DFT results

compound, space group, functional, calculated band gap [eV], observed
orthorhombic sodium tantalate, Pnma, hybrid DFT (HSE06), 4.23, "band gap = 4.0 eV (perovskite, powder, solid-state synthesis at 850 °C)"
PbO, P4/n, HSE06+D3, 2.06, "PbO (α-PbO litharge, tetragonal, P4/nmm): band gap = 1.92 eV"
CaMgS2, R-3m, DD-RSH-CAM, 4.50, -
cubic Ru4Tc4WTi4Sc3, Fm-3m, DFT (r2SCAN), 0.00, -
tetragonal Pd4S (tetrapalladium sulfide), P-421c, hybrid DFT (HSE06), 0.00, -
orthorhombic CuK2As, Cmcm, an optimally tuned hybrid with spin-orbit coupling, 2.33, -
trigonal GaInN2, P3m1, hybrid DFT (HSE06), 0.79, "In0.5Ga0.5N (alloy, wurtzite, P63mc): band gap = 1.75 eV (film, 295 K, optical absorption)"
cubic SrKSb, F-43m, hybrid DFT (HSE06), 1.98, -
trigonal IrSiTe3, P-31m, r²SCAN+rVV10, 1.02, -
tetragonal HfTiO4 (hafnium titanate), I41md, hybrid DFT (HSE06), 3.97, "HfTiO4 (orthorhombic, Pbcn): optical gap = 3.42 eV (film, annealed, indirect allowed transition, XPS Hf:Ti 0.38:0.62, optical absorption)"
triclinic V8Hf3CuO24, P-1, hybrid DFT (HSE06), 2.72, -
monoclinic W4Gd2O15, P21/c, hybrid DFT (HSE06), 5.49, -
cubic GaSc3O6, Ia-3, hybrid DFT (HSE06), 4.42, -
rhombohedral GaBeAsTe, R3m, hybrid DFT (HSE06), 1.73, -
RbK6Li5Ba5Zn6GeF36, Cm, hybrid DFT (HSE06), 5.42, -
monoclinic BiLiNaKO4, P2/c, hybrid DFT (HSE06), 2.86, -
orthorhombic Ag4SrBaSi2S8, P222, DD-RSH-CAM with spin-orbit coupling, 2.37, -
cadmium tin phosphide chalcopyrite, -, hybrid DFT (HSE06), 1.20, "band gap = 1.17 eV (chalcopyrite, 298 K, direct)"
orthorhombic Zn5CdRb2O7, Pmn21, hybrid DFT (HSE06), 2.22, -
rhombohedral In2NaKS4, R-3m, hybrid DFT (HSE06), 2.95, -
rhombohedral Ca8PoS7, R-3m, hybrid DFT (HSE06), 1.06, -
CaAg16In15Se16S15At, P1, HSEsol, 1.20, -
Y2ZnF8, P21/c, DFT (r2SCAN), 6.28, -
orthorhombic GaYO3, Pnma, HSE06 with spin-orbit coupling, 4.73, -